First-principles data

ferroelectric lithium metaniobate / BLYP / volume 11.3 Å³/atom; vs expt.: volume 10.62 Å³/atom (293 K, diffraction)
tetragonal TiZr₂SiO₈ [I4̄, #82] / SevenNet-0 (machine-learned potential) / volume 10.6 Å³/atom
monoclinic Zr₂TiSnS₈ [C2/m, #12], ordered C2/m structure with 67% unlike-atom pairs / PBE / volume 23.3 Å³/atom
TaWS4 [P-3m1], +2.4% biaxial strain in the (0001) plane / PBE+D3(BJ) / volume 18.9 Å³/atom
tetragonal Ba₂GaSbO₆ [P4/mmm, #123] / r2SCAN / volume 13.3 Å³/atom
rhombohedral BaFe₂HfO₆ [R3, #146], (101̄0)-plane biaxial strain: -2% / PBE / volume 12.4 Å³/atom
trigonal ordered Hf₁.₅Zr₁.₅C₂ [P3m1, #156] / MACE-MPA-0 (machine-learned potential) / volume 15.4 Å³/atom
C14 HfOs₂ / r2SCAN / volume 16.5 Å³/atom